DFT results

Task: estimate the DFT-PBE result for ordered Ta<sub>0.5</sub>Nb<sub>0.5</sub>VO<sub>5</sub> (space group Pm).
Answer: lattice constant a 4.018 Å, lattice constant b 3.743 Å, lattice constant c 12.47 Å, density 4.744 g/cm³, mean distance to the nearest neighbour 1.784 Å and β of the conventional cell 90.01 °

Task: estimate the DFT-PBE result for Cu12Sn2SiGe (space group Fmm2).
Answer: lattice constant a 8.505 Å, lattice constant b 11.06 Å, lattice constant c 9.293 Å, density 8.366 g/cm³, mean distance to the nearest neighbour 2.594 Å and shortest distance from Ge to its first shell of neighbours 2.624 Å

Task: estimate the DFT-PBEsol result for ScIn2AlO6 (space group R3) (R3 order with 100% unlike pairs).
Answer: lattice constant a 5.271 Å, lattice constant c 13.98 Å, density 5.885 g/cm³ and mean distance to the nearest neighbour 1.988 Å

Q: What does DFT-PBE give for hcp Ag (space group P63/mmc)?
A: The lattice constant a is 2.939 Å, the lattice constant c is 4.780 Å, the density is 10.02 g/cm³ and the mean distance to the nearest neighbour is 2.931 Å.
Measurements on Ag (P63/mmc) find a = 2.93, c = 4.79 Å (diffraction). Measurements on Ag (Fm-3m) find a density of 10.5 g/cm³ (bulk).

Task: estimate the DFT-PBEsol result for L12 Fe<sub>3</sub>Ga (space group Pm-3m).
Answer: lattice constant a 3.603 Å, density 8.422 g/cm³, mean distance to the nearest neighbour 2.548 Å, shortest distance from Ga to its first shell of neighbours 2.548 Å and longest distance from Ga to its first shell of neighbours 2.548 Å
Measurements on it find a = 3.701 Å (diffraction).

Q: What does DFT (r2SCAN) give for Ti3Mo3Al2C4 (space group P3m1) (at 5 GPa)?
A: The lattice constant a is 3.008 Å, the lattice constant c is 18.51 Å, the density is 6.107 g/cm³, the mean distance to the nearest neighbour is 2.206 Å, the shortest distance from C to its first shell of neighbours is 2.062 Å and the longest distance from C to its first shell of neighbours is 2.206 Å.

Q: What does DFT-PBEsol give for NaLaTi2O6 (space group I-42m) (at 8 GPa)?
A: The lattice constant a is 5.324 Å, the lattice constant c is 7.717 Å, the density is 5.370 g/cm³, the mean distance to the nearest neighbour is 2.027 Å, the shortest distance from O to its first shell of neighbours is 1.923 Å and the longest distance from O to its first shell of neighbours is 1.929 Å.

Q: What does DFT-PBEsol give for CuAl<sub>2</sub>O<sub>2</sub>S<sub>2</sub> (space group Imma) (+1.5% uniaxial strain along [010])?
A: The lattice constant a is 5.948 Å, the lattice constant b is 7.277 Å, the lattice constant c is 8.420 Å, the density is 3.894 g/cm³, the mean distance to the nearest neighbour is 2.024 Å and the shortest distance from Al to its first shell of neighbours is 1.888 Å.

Task: estimate the DFT-PBE result for ScSr<sub>2</sub>TaO<sub>6</sub> (space group Pmm2).
Answer: lattice constant a 4.067 Å, lattice constant b 8.226 Å, lattice constant c 4.076 Å, density 6.053 g/cm³, mean distance to the nearest neighbour 2.137 Å and shortest distance from Ta to its first shell of neighbours 1.958 Å

Q: What does PBE+U give for MgMn3O7 (space group R-3)?
A: The lattice constant a is 7.663 Å and the lattice constant c is 14.75 Å.

Task: estimate the DFT-PBEsol result for ordered AlP<sub>0.5</sub>As<sub>0.5</sub> (space group P3m1) (-2.4% uniaxial strain along [0001]).
Answer: lattice constant a 3.954 Å, lattice constant c 6.307 Å, density 3.108 g/cm³, mean distance to the nearest neighbour 2.379 Å, shortest distance from As to its first shell of neighbours 2.426 Å and longest distance from As to its first shell of neighbours 2.436 Å

Task: estimate the DFT (r2SCAN) result for CsSnBrI<sub>2</sub> perovskite (space group P4/mmm) (+1.5% biaxial strain in the (001) plane).
Answer: lattice constant a 6.357 Å, lattice constant c 5.795 Å, density 4.150 g/cm³, mean distance to the nearest neighbour 3.291 Å, shortest distance from I to its first shell of neighbours 3.179 Å and longest distance from I to its first shell of neighbours 3.179 Å

Task: estimate the DFT-PBEsol result for Ba<sub>3</sub>CdF<sub>8</sub> (space group Pm) (+1.2% uniaxial strain along [100]).
Answer: lattice constant a 6.692 Å, lattice constant b 3.970 Å, lattice constant c 7.496 Å, density 5.652 g/cm³, mean distance to the nearest neighbour 2.431 Å and shortest distance from Ba to its first shell of neighbours 2.488 Å

Task: estimate the DFT-PBE result for ZrMn6Sn4Ge2 (space group P6/mmm).
Answer: lattice constant a 5.348 Å and lattice constant c 8.607 Å

Task: estimate the DFT-PBEsol result for ordered MgGe<sub>0.5</sub>Si<sub>0.5</sub>P<sub>2</sub> (space group I-4) (at 10 GPa).
Answer: lattice constant a 5.942 Å, lattice constant c 8.227 Å, density 3.123 g/cm³ and mean distance to the nearest neighbour 2.258 Å

Task: estimate the DFT-PBE result for AgSn<sub>2</sub> (space group P6/mmm) (at 2 GPa).
Answer: lattice constant a 5.238 Å, lattice constant c 3.033 Å, density 7.956 g/cm³, mean distance to the nearest neighbour 3.027 Å, shortest distance from Sn to its first shell of neighbours 3.024 Å and longest distance from Sn to its first shell of neighbours 3.383 Å

Q: What does PBE+U give for KNa3Cr2F12 (space group P-4m2)?
A: The lattice constant a is 5.753 Å and the lattice constant c is 7.757 Å.

Q: What does rev-vdW-DF2 give for Ge4SSe2Te (space group Pm) (+2.4% uniaxial strain along [100])?
A: The lattice constant a is 4.557 Å, the lattice constant b is 3.886 Å, the lattice constant c is 11.00 Å, the density is 5.183 g/cm³, the mean distance to the nearest neighbour is 2.559 Å and the shortest distance from Ge to its first shell of neighbours is 2.417 Å.

Task: estimate the PBE+D3(BJ) result for MgSnO2 (space group Imma) (at 2 GPa).
Answer: lattice constant a 5.502 Å, lattice constant b 5.556 Å, lattice constant c 8.122 Å, density 4.682 g/cm³, mean distance to the nearest neighbour 2.050 Å and shortest distance from Mg to its first shell of neighbours 1.997 Å

Q: What does DFT-PBEsol give for Si<sub>2</sub>As<sub>3</sub>PO<sub>14</sub> (space group P1) (-2% biaxial strain in the (001) plane)?
A: The lattice constant a is 4.404 Å, the lattice constant b is 6.362 Å, the lattice constant c is 7.490 Å, the density is 4.384 g/cm³, the mean distance to the nearest neighbour is 1.653 Å and the shortest distance from Si to its first shell of neighbours is 1.748 Å.

Q: What does PBE+D3(BJ) give for VSnSe4 (space group P2/m)?
A: The lattice constant a is 5.707 Å, the lattice constant b is 3.531 Å, the lattice constant c is 6.668 Å, the density is 6.005 g/cm³, the mean distance to the nearest neighbour is 2.540 Å and the β of the conventional cell is 92.27 °.

Task: estimate the DFT-PBEsol result for ordered In<sub>0.5</sub>Ga<sub>0.5</sub>P (space group Pmn2<sub>1</sub>) (-1% uniaxial strain along [100]).
Answer: lattice constant a 3.949 Å, lattice constant b 8.021 Å, lattice constant c 5.676 Å, density 4.553 g/cm³, mean distance to the nearest neighbour 2.394 Å and shortest distance from In to its first shell of neighbours 2.511 Å

Q: What does DFT-PBE give for B2 NiAl (space group Pm-3m) (-1.5% biaxial strain in the (111) plane)?
A: The lattice constant a is 2.871 Å, the density is 6.016 g/cm³, the mean distance to the nearest neighbour is 2.473 Å, the shortest distance from Ni to its first shell of neighbours is 2.473 Å, the longest distance from Ni to its first shell of neighbours is 2.524 Å and the strain normal to the (111) plane is 0.775 %.
As measured, unstrained NiAl (B2, Pm-3m) has a = 2.881 Å. As measured, unstrained NiAl (Pm-3m) has a density of 5.86 g/cm³.

Q: What does DFT (r2SCAN) give for RbOH (space group Cmcm)?
A: The lattice constant a is 4.160 Å, the lattice constant b is 11.72 Å, the lattice constant c is 4.154 Å, the density is 3.361 g/cm³, the mean distance to the nearest neighbour is 1.554 Å and the shortest distance from Rb to its first shell of neighbours is 2.737 Å.
Experimentally, it has a density of 3.203 g/cm³ (B33).

Q: What does DFT-PBE give for NbWSi<sub>4</sub> (space group C2/m) (-0.75% uniaxial strain along [010])?
A: The lattice constant a is 8.681 Å, the lattice constant b is 3.230 Å, the lattice constant c is 6.539 Å, the density is 7.603 g/cm³, the mean distance to the nearest neighbour is 2.647 Å and the shortest distance from W to its first shell of neighbours is 2.644 Å.

Task: estimate the DFT-PBE result for Ti<sub>10</sub>NiAl<sub>4</sub>Sb (space group I422).
Answer: lattice constant a 10.39 Å and lattice constant c 4.992 Å

Task: estimate the DFT-PBE result for Fe<sub>3</sub>Ga<sub>2</sub>C (space group P4<sub>1</sub>32).
Answer: lattice constant a 6.396 Å

Q: What does DFT-PBEsol give for Fe<sub>7</sub>Ni (space group P-6m2) (-3% uniaxial strain along [0001])?
A: The lattice constant a is 2.446 Å, the lattice constant c is 15.06 Å, the density is 9.569 g/cm³, the mean distance to the nearest neighbour is 2.340 Å, the shortest distance from Fe to its first shell of neighbours is 2.322 Å and the longest distance from Fe to its first shell of neighbours is 2.446 Å.

Task: estimate the DFT-PBE result for Ta3Mo2CrN6 (space group C2/m) (-0.75% biaxial strain in the (001) plane).
Answer: lattice constant a 14.73 Å, lattice constant b 2.879 Å, lattice constant c 5.718 Å, density 11.92 g/cm³, mean distance to the nearest neighbour 2.155 Å and shortest distance from N to its first shell of neighbours 2.123 Å

Task: estimate the DFT (r2SCAN) result for ordered PbS<sub>0.5</sub>Se<sub>0.5</sub> (space group C2/m) (+1% biaxial strain in the (001) plane).
Answer: lattice constant a 14.40 Å, lattice constant b 4.340 Å, lattice constant c 7.374 Å, density 7.681 g/cm³, mean distance to the nearest neighbour 3.027 Å and shortest distance from S to its first shell of neighbours 3.013 Å

Task: estimate the DFT-PBE result for beta-Ga<sub>2</sub>O<sub>3</sub> (+1% biaxial strain in the (001) plane).
Answer: lattice constant a 12.59 Å, lattice constant b 3.119 Å, lattice constant c 5.854 Å, density 5.577 g/cm³, mean distance to the nearest neighbour 1.894 Å and shortest distance from Ga to its first shell of neighbours 1.861 Å
In the lab, Ga2O3 (beta (monoclinic), C2/m) shows a = 12.214, b = 3.037, c = 5.798 Å (on the paper's own axes). In the lab, unstrained Ga2O3 (β, C2/m) shows a density of 5.88 g/cm³ (X-ray density).

Task: estimate the DFT-PBE result for ordered Hf<sub>0.5</sub>Zr<sub>0.5</sub>O<sub>2</sub> (space group Pmmn) (+3% uniaxial strain along [010]).
Answer: lattice constant a 3.716 Å, lattice constant b 3.545 Å, lattice constant c 10.48 Å, density 8.026 g/cm³, mean distance to the nearest neighbour 2.075 Å and shortest distance from Zr to its first shell of neighbours 2.060 Å